Computed values

With evGW0 from r2SCAN, we obtain for Li<sub>2</sub>ZnTiO<sub>4</sub> in P2<sub>1</sub>, monoclinic an evGW0 direct band gap of 7.23 eV.

With evGW0 from PBE, we obtain for scheelite-type silver(I) perrhenate an evGW0 direct band gap of 4.58 eV.

With evGW0 from r2SCAN, we obtain for defect pyrochlore silver metaantimonate an evGW0 direct band gap of 2.84 eV. When it is measured, the optical gap is 2.3 eV (at room temperature, by spectroscopic ellipsometry, on a polished pressed pellet).

Calculations on ZrSeS<sub>2</sub> in P2<sub>1</sub>/m, monoclinic with evGW0 from PBE yield an evGW0 direct band gap of 1.79 eV.

With evGW0 from r2SCAN, we obtain for K<sub>2</sub>ZrSiO<sub>5</sub> in Pnma, orthorhombic an evGW0 direct band gap of 6.85 eV.

With evGW0 from r2SCAN, we obtain for As₇K₂Rb in #2 an evGW0 direct band gap of 2.60 eV.

Calculations on scheelite-type zirconium orthogermanate with evGW0 from r2SCAN yield an evGW0 direct band gap of 6.77 eV.

With evGW0 from r2SCAN, we obtain for RhTeI in P3m1, trigonal an evGW0 direct band gap of 1.39 eV.

With evGW0 from PBE, we obtain for SrSiO3 in Cm an evGW0 direct band gap of 7.85 eV.

With evGW0 from r2SCAN, we obtain for Sr<sub>2</sub>Sn in Pnma, orthorhombic an evGW0 direct band gap of 0.80 eV.

With evGW0 from PBE, we obtain for WSe<sub>2</sub> (tungsten(IV) selenide) in P-6m2, hexagonal an evGW0 direct band gap of 2.08 eV. Experimentally, WSe2 (P63/mmc) has a smallest direct gap of 1.62 eV (spectroscopic ellipsometry).